Simulation summary

Compound; Space group; Method; Volume [Å³ per atom]; experiment
GaAsCl8; P-4; r²SCAN+D4; 28; -
ThReCN2; P4/mmm, #123; r²SCAN+rVV10; 12; -
KTaTe3; P63/mmc, #194; r²SCAN+rVV10; 33; KTaTe3 (P21/c): volume 33.06 Å³/atom (293 K, diffraction)
HgNbO3; P21/c; r²SCAN; 15; -
RbGaGe2O6; Fdd2, #43; r²SCAN; 17; -
MAX-phase Ti2GeC; -; r²SCAN; 13; -
ScCoSi; Pnma; r²SCAN; 15; -
KNb2O5; I-4m2; GGA-PBEsol; 12; -